Within GGA-PBEsol, Ca<sub>2</sub>ZnAs<sub>2</sub> (Cmc2<sub>1</sub>) is found to have an orientationally averaged effective hole mass (harmonic average) of 0.258 m_e, a modulus of rigidity (Hill average) of 31.96 GPa, a modulus of elasticity (Hill average) of 79.40 GPa, a highest Γ-point phonon frequency of the simulation cell of 258.4 cm^-1, an isotropic Poisson ratio (VRH) of 0.242 and a longitudinal sound velocity v<sub>l</sub> (polycrystalline) of 4.694 km/s. Within LDA, Sn<sub>4</sub>TiS<sub>4</sub>Se<sub>6</sub> (P3m1) (remark: doubtful: the gap is so narrow that the bands may be inverted) is found to have an orientationally averaged effective hole mass (harmonic average) of 0.165 m_e. Ag2SeI4 (I4/m) was studied in r2SCAN+D3(BJ)-ATM (remark: doubtful), where its orientationally averaged effective hole mass (harmonic average) equals 1.078 m_e. Within EV93, Zn3WN4 (I-42m) (remark: doubtful) is found to have an orientationally averaged effective hole mass (harmonic average) of 0.896 m_e. CsPdI<sub>3</sub> (C2/m) was studied in v2-sregTM, where its orientationally averaged effective hole mass (harmonic average) equals 1.779 m_e. Within r²SCAN, Ga2BiAsO8 (Cmmm) is found to have an orientationally averaged effective hole mass (harmonic average) of 1.541 m_e. ZnCu₂GeS₃Te (Cm, no. 8) was studied in SCAN, where its orientationally averaged effective hole mass (harmonic average) equals 0.272 m_e. Within optB88-vdW, MgCd<sub>4</sub>S<sub>5</sub> (R3m) is found to have an orientationally averaged effective hole mass (harmonic average) of 0.373 m_e. barium metatantalate (BaTa<sub>2</sub>O<sub>6</sub>) (P-31m) was studied in TASK, where its orientationally averaged effective hole mass (harmonic average) equals 1.164 m_e. Within r²SCAN, ScCuSnS<sub>3</sub> (P2<sub>1</sub>/m) is found to have an orientationally averaged effective hole mass (harmonic average) of 0.615 m_e. Within r2SCAN+D3(BJ)+SOC, Sb<sub>3</sub>AlSe<sub>2</sub>S<sub>2</sub>Te<sub>2</sub> (Cm) (remark: doubtful) is found to have an orientationally averaged effective hole mass (harmonic average) of 0.449 m_e. Cd<sub>2</sub>HgSSe<sub>2</sub> (Cmc2<sub>1</sub>) was studied in TASK, where its orientationally averaged effective hole mass (harmonic average) equals 0.359 m_e. Within r2SCAN+D3(BJ), CsKAuBi (Ama2) (remark: doubtful) is found to have an orientationally averaged effective hole mass (harmonic average) of 1.105 m_e. Within r2SCAN+D3(BJ), Ca<sub>3</sub>Sc<sub>2</sub>O<sub>6</sub> (I4/mmm) is found to have an orientationally averaged effective hole mass (harmonic average) of 1.234 m_e. InAl4SbAs4 (Imm2) was studied in MS-B86bl, where its orientationally averaged effective hole mass (harmonic average) equals 0.228 m_e. Cu<sub>2</sub>GeCl<sub>6</sub> (R-3) was studied in LDA (remark: doubtful), where its orientationally averaged effective hole mass (harmonic average) equals 1.927 m_e. Within r²SCAN, AgMg<sub>2</sub>AlO<sub>4</sub> (I-42m) is found to have an orientationally averaged effective hole mass (harmonic average) of 1.957 m_e. half-Heusler YNiBi (F-43m) (at a pressure of 2 GPa) was studied in GGA-PBEsol (remark: doubtful: the gap is so narrow that the bands may be inverted), where its orientationally averaged effective hole mass (harmonic average) equals 0.194 m_e. Measurements on YNiBi (F-43m) at ambient pressure find a hole mass of 0.4 m_e (powder, 300 K, density-of-states mass from Seebeck and Hall data). Sc<sub>2</sub>Se<sub>2</sub>Te (Immm) was studied in AK13, where its orientationally averaged effective hole mass (harmonic average) equals 0.325 m_e. Within GGA-PBEsol, SrZnB<sub>2</sub>O<sub>5</sub> (C2) (remark: doubtful) is found to have an orientationally averaged effective hole mass (harmonic average) of 2.550 m_e. Mg₅SSeTe₃ (R3m, No. 160) was studied in r2SCAN+D3(BJ)-ATM, where its orientationally averaged effective hole mass (harmonic average) equals 0.590 m_e. Within GGA-PBEsol, Pb<sub>4</sub>CaTe<sub>5</sub> (I4/mmm) is found to have an orientationally averaged effective hole mass (harmonic average) of 0.145 m_e, a modulus of rigidity (Hill average) of 25.75 GPa, a modulus of elasticity (Hill average) of 64.63 GPa, a stiffness matrix element C11 of 78.13 GPa and a stiffness matrix element C12 of 47.34 GPa. AuIrSe<sub>2</sub> (R-3m) was studied in GGA-PBEsol, where its orientationally averaged effective hole mass (harmonic average) equals 0.660 m_e, its modulus of rigidity (Hill average) equals 29.09 GPa, its modulus of elasticity (Hill average) equals 80.11 GPa, its stiffness matrix element C11 equals 139.9 GPa and its stiffness matrix element C12 equals 62.77 GPa. Within r²SCAN, Al2BP2As (P3m1) is found to have an orientationally averaged effective hole mass (harmonic average) of 0.284 m_e. Within rev-vdW-DF2, CdPb3Se2STe (Cm) (remark: doubtful) is found to have an orientationally averaged effective hole mass (harmonic average) of 0.517 m_e. In<sub>2</sub>GaAl<sub>3</sub>P<sub>6</sub> (P3m1) was studied in GGA-PBEsol, where its orientationally averaged effective hole mass (harmonic average) equals 0.314 m_e, its modulus of rigidity (Hill average) equals 40.07 GPa, its modulus of elasticity (Hill average) equals 102.7 GPa, its stiffness matrix element C11 equals 135.5 GPa and its stiffness matrix element C12 equals 54.48 GPa. Mg<sub>2</sub>Bi<sub>3</sub>As (C2) was studied in LDA (remark: doubtful), where its orientationally averaged effective hole mass (harmonic average) equals 0.108 m_e. Sr<sub>2</sub>CuO<sub>2</sub>Cl (R-3m) was studied in r²SCAN (remark: doubtful), where its orientationally averaged effective hole mass (harmonic average) equals 9.197 m_e. Pb3HgSnS5 (R3m) was studied in GGA-PBEsol (remark: doubtful: the gap is so narrow that the bands may be inverted), where its orientationally averaged effective hole mass (harmonic average) equals 0.310 m_e. Hg<sub>3</sub>Zn<sub>4</sub>Te<sub>7</sub> (I-4m2) was studied in GGA-PBEsol (remark: doubtful: the gap is so narrow that the bands may be inverted), where its orientationally averaged effective hole mass (harmonic average) equals 0.051 m_e. Within r2SCAN+rVV10, In<sub>4</sub>AlPAs<sub>4</sub> (Imm2) is found to have an orientationally averaged effective hole mass (harmonic average) of 0.118 m_e. RbIrS<sub>2</sub> (R-3m) was studied in LDA, where its orientationally averaged effective hole mass (harmonic average) equals 0.807 m_e.